Computed values

Calculations on CsCl-type LuAu with PBE yield an a of 3.537 angstrom, a crystal density of 13.96 g/cm^3, a mean nearest-neighbor separation of 3.063 angstrom and a minimum distance between any two atoms of 3.063 angstrom. In experiments on it, a = 3.495 Å (diffraction).

Calculations on germanium on the gallium site in GaAlO$_{3}$ [R32] (1/8 substitution) with PBEsol yield an a of 4.915 angstrom, a c-axis lattice parameter of 13.27 angstrom, an average distance from the dopant site to its 6 nearest neighbors of 2.072 angstrom and a change in average atomic volume of 1.186 %.